Computed values

crystal & space group & case & method & theoretical band gap [eV] & expt. \\
\hline
Ag1 O4 P1 Sr1 & Cmcm & - & DD-RSH-CAM & 5.93 & - \\
Al1 Ni2 Ru3 & P3m1 & - & HISS & 0.00 & - \\
Y3N2 & R-3m & on the lattice of Sc3N2 & HISS & 0.00 & - \\
C4 Nb1 Ti3 & Cmmm & - & HSE & 0.00 & - \\
Ga2Al3P4As & Imm2 & at 2 GPa & GGA-PBEsol & 1.34 & - \\
V1 W3 & P4/mmm & - & HSE12 & 0.00 & - \\
Al1 Ga2 P2 Sb1 & Cm & -2% biaxial strain in the (100) plane & HSE & 1.14 & - \\
matlockite PbFCl & - & - & HSE & 4.52 & band gap = 5.2 eV (single crystal, reflection spectroscopy) \\